Ti₂HfSiO₈ (Pm) by DFT-PBE -> theoretical smallest direct gap 1.780 eV
PbBrI (F4̄3m), under 4 GPa by hybrid DFT (HSE06) -> theoretical smallest direct gap 3.413 eV
antifluorite K₂Te, under 1 GPa by hybrid DFT (HSE06) -> theoretical smallest direct gap 3.045 eV
GaCsO₂ (Fd3̄m), under 15 GPa by mBJ -> theoretical smallest direct gap 5.863 eV
lanarkite (Pb₂SO₅) by DFT-PBE -> theoretical smallest direct gap 3.210 eV
MnPS₃ (C2/m), +0.8% isotropic strain within the (001) plane by optB88-vdW -> theoretical smallest direct gap 1.169 eV; vs experiment: unstrained MnPS3 (monoclinic, C2/m): optical gap = 3.0 eV
ZrGa₂BaO₆ (R32) by DFT (r2SCAN) -> theoretical smallest direct gap 3.183 eV
ordered Cd₀.₇₅Hg₀.₂₅Te (P3m1) by HSE06@PBE -> theoretical smallest direct gap 0.861 eV; vs experiment: Cd0.75Hg0.25Te (alloy, F-43m): optical gap = 1.03 eV (film, electrodeposited, annealed at 300 C, optical absorption)
trigonal YOF, +2.4% isotropic strain within the (0001) plane by DFT-PBEsol -> theoretical smallest direct gap 4.857 eV; vs experiment: unstrained YOF (R-3m): band gap = 7.2 eV (powder)
ordered ZnS₀.₇₅Se₀.₂₅ (Pm), +0.75% uniaxial deformation along [001] by HSE06@PBE -> theoretical smallest direct gap 2.879 eV
SnSi5C6 (Cm) by hybrid DFT (HSE06) -> theoretical smallest direct gap 3.487 eV
layered hexagonal AlN (P63/mmc), -1.5% biaxial strain in the (10-10) plane by HSE06@PBE -> theoretical smallest direct gap 4.696 eV; vs experiment: AlN (F-43m): smallest direct gap = 5.93 eV (film, spectroscopic ellipsometry)
In2GeSiO7 (Pm) by DFT-PBE -> theoretical smallest direct gap 1.741 eV
BaGa2O4 (Cc), on the lattice of PbGa2O4 by PBE0@PBE -> theoretical smallest direct gap 5.497 eV
ordered In₀.₇₅Ga₀.₂₅P (Amm2), under 6 GPa by r²SCAN+D4 -> theoretical smallest direct gap 1.188 eV; vs experiment: In0.75Ga0.25P (P63mc): band gap = 1.6 eV (nanostructure, 10 K, photoluminescence assigned to band-to-band emission)
Al₂GaAs₃ (P3m1), +2% biaxial strain in (112̄0), no Poisson relaxation by HSE06@PBE -> theoretical smallest direct gap 1.517 eV
Sn₂PbBaO₆ (P4/mmm), ε = +1% along [001], all other strain components zero by DFT (r2SCAN) -> theoretical smallest direct gap 2.465 eV
ordered Cd₀.₅Zn₀.₅Se (R3m), +1.5% isotropic strain within the (0001) plane by DFT-PBEsol -> theoretical smallest direct gap 0.634 eV; vs experiment: unstrained Cd0.5Zn0.5Se (alloy, F-43m): band gap = 2.1 eV (experimental value quoted from Adachi's 2009 compilation)
rock-salt RbCl (Fm-3m) by GW (G₀W₀@PBE) -> theoretical smallest direct gap 7.862 eV; vs experiment: band gap = 8.2 eV (NaCl type)
FeB2 (Pnma), +2% biaxial strain in the (010) plane by GW (G₀W₀@PBE) -> theoretical smallest direct gap 0.644 eV
HfSiC2 (P3m1) by GW (G₀W₀@PBE) -> theoretical smallest direct gap 1.345 eV
MgRbF₃ (Pm3̄m), in the unit cell of KMgF₃ by hybrid DFT (HSE06) -> theoretical smallest direct gap 10.16 eV
alpha-alane (AlH₃), -0.75% isotropic strain within the (101̄0) plane by HSE06@PBE -> theoretical smallest direct gap 3.930 eV; vs experiment: unstrained AlH3 (R-3c): optical gap = 3.72 eV (powder, UV-vis diffuse reflectance absorption edge)
CuPt-ordered InGaSb2 (R3m) by rSCAN (remark: doubtful: the gap is so narrow that the bands may be crossed or inverted) -> theoretical smallest direct gap 0.045 eV; vs experiment: Ga0.5In0.5Sb (alloy, F-43m): band gap = 0.34 eV
GaAlO3 (R32), +0.5% biaxial strain in the (0001) plane by DFT (LDA) -> theoretical smallest direct gap 4.192 eV; vs experiment: GaAlO3 (alloy, R-3c): band gap = 6.45 eV (film, XPS energy-loss onset)
zinc-blende ZnS, +0.5% uniaxial deformation along [110] by HSE06@PBE -> theoretical smallest direct gap 3.129 eV; vs experiment: unstrained ZnS (β, F-43m): band gap = 3.6 eV (0 K)
ordered Si₀.₅Ge₀.₅ (P2₁/m), +1% isotropic strain within the (001) plane by hybrid DFT (HSE06) -> theoretical smallest direct gap 1.255 eV
3C-SiC (F-43m), -0.5% biaxial strain in the (001) plane by HSE06@PBE -> theoretical smallest direct gap 5.747 eV; vs experiment: unstrained SiC (cubic, F-43m): smallest direct gap = 6.0 eV (300 K)
ordered W₀.₅Mo₀.₅S₀.₂₅Se₁.₇₅ (Pm) by PBE+SOC -> theoretical smallest direct gap 0.878 eV
InAlO3 (C2/m) by hybrid DFT (HSE06) -> theoretical smallest direct gap 3.859 eV
GeSb₂SeTe₃, freestanding sheet, biaxially strained in plane by -1.5% by revPBE -> theoretical smallest direct gap 0.636 eV
ordered Cs₀.₅Li₀.₅HO (Pm) by PBE0@PBE -> theoretical smallest direct gap 5.509 eV